According to r2SCAN, OsTaSb in P4/nmm has a computed band gap of 0.00 eV.
At the DD-r²SCANH with spin-orbit coupling level, CsTaP2O8 in P21/m shows a computed band gap of 6.52 eV.
According to HSE06, K2GeO2S in C2/m has a computed band gap of 4.27 eV.
According to HSE06, Sn2TeBr2 in P-3m1 has a computed band gap of 1.56 eV.
According to r2SCAN, TcReHf in Imma has a computed band gap of 0.00 eV.
At the HSE06 level, MgB2O4 in C2/c shows a computed band gap of 8.75 eV.
At the HSE06 level, LiIO2F2 in Imma shows a computed band gap of 5.08 eV.
According to HSE06, Bi3LaO4S2 in P21 has a computed band gap of 2.74 eV.
At the HSE06 level, Al2CsOF5 in I-4m2 shows a computed band gap of 6.82 eV.
At the r²SCAN+rVV10 level, BiCa2TlTe4 in Cmmm shows a computed band gap of 0.93 eV.
At the r2SCAN level, Cs2HBr3Cl2 in C2/m shows a computed band gap of 2.63 eV.
According to r²SCAN+rVV10, LiCl3·2H2O in P1 has a computed band gap of 2.64 eV.
According to HSE06, VAlO4 in P2/c has a computed band gap of 2.80 eV.
According to HSE06, CdSr2Br2Cl4 in C2 has a computed band gap of 4.12 eV.
In experiments on Ti3Bi4O12 (phase not stated), the band gap is 2.9 eV. At the G0W0 with spin-orbit coupling level, Ti3Bi4O12 in Cc shows a computed band gap of 3.68 eV.
According to HSE06, CdSb2S3Br2 in P21/m has a computed band gap of 1.73 eV.
According to HSE06, CaInBr3 in Cmcm has a computed band gap of 3.70 eV.
According to HSE06, NaCl-type LiH has a computed band gap of 3.99 eV.
At the r2SCAN level, Th2GeAs in R-3m shows a computed band gap of 0.00 eV.
At the HSE06 level, Li3Al2Nb3O12 in R-3 shows a computed band gap of 3.11 eV.
At the r²SCAN+rVV10 level, V2SrTl4O8 in I41/a shows a computed band gap of 2.93 eV.
As measured, BaS3 (P-421m) has a band gap of 2.51 eV (nanostructure, diffuse reflectance). At the GW (G0W0 from r²SCAN) level, BaS3 in P-421m (start: r²SCAN) shows a computed band gap of 3.02 eV.
According to HSE06, CsCrTe2 in R-3m has a computed band gap of 1.05 eV.
At the HSE06 level, Tl2SiF6 in Fm-3m shows a computed band gap of 6.05 eV.